Calculated properties

* zinc sulfide (ZnS) (P6₄22): PBE V/N 18.3 A^3/atom; vs measured: ZnS (16-layer polytype, P63mc): volume 19.78 Å³/atom (diffraction)